DFT results

the mercury lead tin sulfide HgPb2SnS4 [P2/m] was studied in SevenNet-0 (machine-learned potential), where its mean atomic volume equals 25.1 Å³ per atom.
A neutral vacancy on the cobalt sublattice in ScZrCo4 intermetallic [F-43m] (24-atom host supercell) was studied in DFT (PBEsol), where its average nearest-neighbor outward relaxation at the defect site equals 0.011 Å and its max. displacement of host atoms equals 0.046 Å.
Within HSE06@PBE, the (11-20) surface of Zn2SeTe [R3m] (4.1 Å film) is found to have a calculated direct band gap of 3.289 eV. Measurements on bulk ZnSe0.5Te0.5 (alloy, F-43m) find a band gap of 2.3 eV.
PtCuAl4 intermetallic [I422] was studied in PET-OMAD-S (machine-learned potential), where its ΔHf equals -0.45 eV atom⁻¹.
Within DFT (PBE), LaCuOTe [P4/nmm] is found to have a lattice parameter a of 4.189 Å and a lattice parameter c of 9.430 Å. When it is measured, a = 4.181, c = 9.344 Å.
Within AM05, a neutral vacancy on the silicon sublattice (7-fold site) in iron palladium silicide FePdSi4 [R-3m] (24-atom host supercell) is found to have a density of states within about 0.4 eV of the Fermi energy of 0.462 states/eV per atom.
Y3InN4 [Pm-3m] was studied in DFT (r2SCAN), where its mean atomic volume equals 14.3 Å³ per atom.
Within DFT (PBEsol), a neutral F interstitial in Si4C3Ge [P-4m2] (32-atom cell) is found to have a density of states within about 0.4 eV of the Fermi energy of 0.162 states/eV per atom.